Simulation summary

We ran r²SCAN+D3(BJ) on SnZnO2 (P4mm) and found that its electron effective mass m* is 0.52 m₀.

We ran AM05 on Mg4HfTiO8 (P2221) and found that its calculated minimum direct band gap is 3.627 eV.

When Ca3SiO (Imma) is calculated with mBJ, the calculated band gap E_g is 0.47 eV. Measurements on it find a band gap of 0.87 eV (powder, diffuse reflectance).

We ran PBE on InGa2AsSb2 (I-4m2) (remark: doubtful: it includes the strain energy of another functional's geometry) and found that its formation enthalpy is -0.13 eV per atom.

We ran PET-OMat-S (machine-learned potential) on AlGd3Ge (Pm-3m) and found that its lowest Γ-point phonon frequency excluding acoustic modes (imaginary reported as negative) is 84.26 cm⁻¹.

We ran PBE+D3 on Mg6S4TeSe (R3) and found that its electron effective mass m* is 0.24 m₀.

When Ti2PbBaO6 (Pmm2) is calculated with PBEsol (remark: doubtful), the hole conductivity effective mass (directional harmonic mean) is 0.881 m₀.

We ran PBE on AuAg9In2 (Cmmm) and found that its maximum first-shell Ag–neighbour separation r_max is 3.044 Å.